- Pd2CuSn [P4/mmm]: OFR2 volume 15 Å^3/atom
- Cu3Mo3Rh2 [R32]: HISS volume 14 Å^3/atom
- Cd3Mg3S4Se2 [P3m1], (0001) in-plane biaxial strain of -1.5%: DFT (r2SCAN) volume 25 Å^3/atom
- TaW3 [Immm], (100) in-plane biaxial strain of -3%: DFT (r2SCAN) volume 16 Å^3/atom
- HgN2 [C2/m], at a pressure of 0.5 GPa: DFT-PBEsol volume 23 Å^3/atom
- stannite CdCu2GeSe4: hybrid DFT (HSE06) volume 23 Å^3/atom
- GeNi3Si2 [Pmm2]: DFT (LDA) volume 11 Å^3/atom
- HgBrI [Cmc21], at 1 GPa: MACE-MPA-0+D3(BJ) (machine-learned potential) volume 33 Å^3/atom
- ClF3PdTl2 [Amm2]: DFT-PBEsol volume 21 Å^3/atom
- CaHf2KO6 [Cmmm]: DFT-PBEsol volume 13 Å^3/atom
- vacancy-ordered double perovskite Rb2SeBr6 [Fm-3m]: DFT (r2SCAN) volume 33 Å^3/atom
- O4SnSr2 [P42/ncm]: hybrid DFT (HSE06) volume 15 Å^3/atom
- B1 InN: hybrid DFT (HSE06) volume 12 Å^3/atom; vs lab value: InN (P63mc): volume 15.39 Å³/atom (diffraction)
- Rh2TaV5 [P-4m2], (001) in-plane biaxial strain of -2%: BEEF-vdW volume 14 Å^3/atom
- H4Pb [I-43m]: r2SCAN+D3(BJ) (remark: doubtful: two programs disagree under rev-vdW-DF2) volume 17 Å^3/atom
- N2SSeTeY4 [P-1], P-1 atomic arrangement with 60% mixed pairs: DFT-PBEsol volume 22 Å^3/atom